Simulation summary

In5ScN6 (space group P31m) was studied in r²SCAN+D3(BJ)-ATM, where its mean atomic volume equals 15.3 Å³/atom.
AuSbV2O7 (space group C2) (biaxial ε∥ = +1.5%, (001) plane) was studied in LDA+U (remark: doubtful), where its hole effective mass (harmonic mean over directions) equals 2.029 m_0.
Within GGA-PBEsol, ordered Sn0.5Ge0.5 (space group F-43m) (remark: doubtful: it includes the strain energy of another functional's geometry) is found to have a ΔEf of 0.04 eV/atom.
ScFe3Mn3Sn6 (space group P6mm) was studied in SevenNet-0 (machine-learned potential) (remark: without LO-TO splitting), where its highest Γ-point phonon frequency equals 249 cm-1.
ordered HgS0.5Se0.5 (space group P3m1) was studied in Stillinger-Weber (force field), where its incompressibility equals 59 GPa.
cubic PbHfO3 (space group Pm-3m) was studied in HSE, where its theoretical lowest direct band-gap energy E_dir equals 3.550 eV. As measured, PbHfO3 (perovskite, Pbam) has a band gap of 3.4 eV (optical measurement).
MnTiO2Br2 (space group Pmm2) (ε_biax = +2% in the (001) plane, all other strains zero) was studied in rev-vdW-DF2, where its net spin moment equals 0.83 Bohr magnetons per atom.
α-elemental boron (space group R-3m) (+1.2% shear, axes [1-100] and [0001]) was studied in GGA-PBE, where its hole effective mass (harmonic mean over directions) equals 0.282 m_0. Measurements on unstrained B (β-rhombohedral, R-3m) find a hole mass of 1.8 m_e.
Ba2FeTaO6 (space group P4/mmm) (-2% biaxial strain in the (001) plane) was studied in rev-vdW-DF2+U (remark: not the ground state), where its net spin moment equals 0.50 Bohr magnetons per atom.
CrMoO6 (space group P4mm) was studied in WC (remark: doubtful: it relaxed to a cell whose proportions differ from the given one's by over 8%), where its mean atomic volume equals 13.5 Å³/atom.
Within CHGNet 0.3.0 (machine-learned potential), ZrTi3N4 (space group Cmmm) (+3% uniaxial strain along [100]) is found to have a strain energy Es of 4.622 meV/atom and a σ_uniaxial (tensile > 0) of 4.942 GPa.
Within GGA-PBEsol, AuCu3Sn4 (space group C2/m) is found to have a cell length a of 12.50 Å, a b lattice parameter of 4.196 Å, a cell parameter along the c axis of 7.221 Å, a calculated density of 9.244 g/cc, an average nearest-neighbour interatomic distance of 2.591 Å and a β (conventional cell) of 125.1 degrees.